Calculated properties

Compound	Space group	Case	Functional	Result	experiment
zircon-type LaVO4	-	-	DFT-r2SCAN	bulk modulus 115 GPa	LaVO4 (I41/amd): bulk modulus = 93 GPa (nanostructure, high-pressure XRD)
Mg5O(OH)8	P-3m1, no. 164	-	r²SCAN+rVV10	theoretical density 2.58 g/cc; formation energy with respect to competing phases 10 meV per atom; E_coh 4.43 eV per atom	-
TaMnCo4	F-43m, no. 216	(111) surface	DFT-r2SCAN	surface energy 2.7 J/m2	-
Hf3Pt4Sb4	I-42m, no. 121	-	DFT-r2SCAN	E_form -1.0 eV per atom	-
W2As3	C2/m, no. 12	-	DFT-r2SCAN	bulk modulus 144 GPa	-
Mn3Pd5	Cmmm	-	revTPSS	net magnetic moment μ 0.5 μB per atom	-
Zr2TcIr	Fm-3m, no. 225	-	DFT-r2SCAN	net magnetic moment μ 0.0 μB per atom	-
Rh6Pb2B	Fm-3m, no. 225	-	DFT-r2SCAN	E_form -0.2 eV per atom	-
TiO	P-62m, no. 189	-	DFT-r2SCAN	theoretical density 5.17 g/cc; formation energy with respect to competing phases -70 meV per atom; E_coh 6.57 eV per atom; density of states at the Fermi level 0.09 per eV per atom	TiO (phase not stated): density = 4.888 g/cm³ (298 K), cohesive energy = 1238.8 kJ/mol (enthalpy of atomisation at 298.15 K)
Hf6NiAl2	P-62m	(10-10) surface, no spin	DFT-r2SCAN	work function φ 4.1 eV	-
Cr3Ir7	C2/m, no. 12	-	DFT-r2SCAN	shear modulus G 200 GPa; Young's modulus 488 GPa	-
Na2Mg(SO4)2·4H2O	P21/c	-	diffusion Monte Carlo on cohesion (with LDA's fixed nodes)	E_coh (DMC) 4.03 eV per atom	-